Calculated properties

formula; space group; functional; result; measured
Cu3FeS4; P-43m; DFT (r2SCAN); "interband ε2 (3 eV) 6.2; interband ε2 (5 eV) 2.6"; -
Lu2CI2; No. 164; r2SCAN+rVV10 shifted to the HSE06 gap; "refractive index at 589 nm (across c) 3.07; refractive index at 589 nm (along c) 2.91"; -
Sc6Ge2As3Te; No. 12; DFT (r2SCAN); volume 21.5 Å³ per atom; -
NbGaMg2N4; No. 31; DFT (r2SCAN); bulk modulus 147 GPa; -
Al2Ti3; No. 166; DFT (r2SCAN); "resistivity times mean free path along worst axis 21.7 ×10⁻¹⁶ Ω m²; spin polarisation of current -27 %"; -
Y4Ni2In5; P2/m; DFT (r2SCAN); resistivity times mean free path along worst axis 27.9 ×10⁻¹⁶ Ω m²; -
AgY4Te3; No. 65; r2SCAN+rVV10; energy of formation -1.23 eV per atom; -
Ba2Pt3Zn5; Ibam; DFT (r2SCAN); "interband ε2 (3 eV) 9.0; interband ε2 (5 eV) 4.3"; -
Al3GaPt2; No. 26; DFT (r2SCAN); "width of hyperbolic range 0.00 eV; mean interband ε2 from 800 to 2500 nm 31"; -
Cd2Mg2KAs3; No. 166; r2SCAN+rVV10; "mean Bader charge (K) 0.78 e; mean Bader charge (Mg) 1.60 e; mean Bader charge (Cd) 0.39 e; mean Bader charge (As) -1.59 e"; -
Zn3AuCa; No. 107; DFT (r2SCAN); bulk modulus 70 GPa; -
Zn3La4Si; No. 123; DFT (r2SCAN); "mean Bader basin volume (La) 25.1 Å³; mean Bader basin volume (Zn) 27.6 Å³; mean Bader basin volume (Si) 28.2 Å³"; -
ZrScGe2; No. 38; DFT (r2SCAN); "unscreened plasma energy of free electrons 3.35 eV; least unscreened plasma energy over polarisations 2.27 eV; lowest plasmon 17.12 eV; sunlight absorbed by an opaque piece 49 %; daylight through a 10 nm film 26 %; width of hyperbolic range 0.00 eV"; -
C16H8Cl2N6NiO4; P-1; r2SCAN+rVV10; volume 10.1 Å³ per atom; volume 10.66 Å³/atom (298 K, diffraction)
V4O3F9; P1; r2SCAN+U; "hole mass (at 4° from b) 4.7 m_e; hole mass (at 3° from a) 20 m_e"; -
RuRh3Ga4; P4/mmm; DFT (r2SCAN); "colour CIELAB (L*) 74; colour CIELAB (a*) -2; colour CIELAB (b*) 0.00; colour CIELAB (C*) 2"; -